| compound | space group | system | theory | result | experimental value |
|---|---|---|---|---|---|
| scheelite calcium wolframate | - | under biaxial strain of -3% in the (001) plane | MACE-MPA-0 (machine-learned potential) | volume 13 Å³/atom | unstrained CaWO4 (I41/a): volume = 13.04 Å³/atom (298 K, diffraction) |
| Ce₂CoAgIn | Pmc2₁ | +2% equibiaxial strain in (100), other strain components zero | DFT (PBE) | net magnetic moment 0.1 μB/atom | - |
| Hf₂ZrVO₈ | Pmm2 | - | DFT (PBE) | volume 11 Å³/atom | - |
| delafossite CuRhO₂ | - | - | hybrid DFT (HSE06) | calculated smallest direct gap 2.997 eV | - |
| GdFe₆Tl₆ | Immm | - | PBE+U | largest spin moment on one atom 7.050 μB | - |
| LaCuOSe | P4/nmm | +1% biaxial strain in the (001) plane | DFT (PBE) | static dielectric constant 25 | - |
| hexagonal boron nitride | - | uniaxial [11̄00] strain of +1.5% | GLLB-SC | calculated band gap 6.3 eV | unstrained BN (hexagonal, P63/mmc): band gap = 6.4 eV (approximate) |
| CuAlO2 | R3m | - | MACE-MPA-0 (machine-learned potential) | lowest optical phonon at the zone centre (negative if imaginary) 101.3 cm⁻¹ | - |